Calculated properties

| compound | symmetry | case | functional | result | expt. |
|---|---|---|---|---|---|
| monoclinic ordered MgGeSb₀.₅AsP₀.₅ | C2, no. 5 | - | mTASK | reciprocal of the direction-averaged inverse hole effective mass 0.267 mₑ | - |
| UO3 | P212121 | - | PBEsol+U | cell volume per atom 13.7 Å³/atom | UO3 (Pm-3m): volume = 17.82 Å³/atom (diffraction) |
| trigonal ordered Na₀.₅Li₀.₅NbSe₂ | P3̄m1, no. 164 | - | DFT-r2SCAN | theoretical bandgap energy 0.70 eV | - |
| Mg2Zn5FeSe4Te4 | P3m1 | middle pair | DFT-r2SCAN | lattice constant a 8.415 Å; c lattice constant 13.97 Å; closest separation of the Fe atom pair 5.776 Å | - |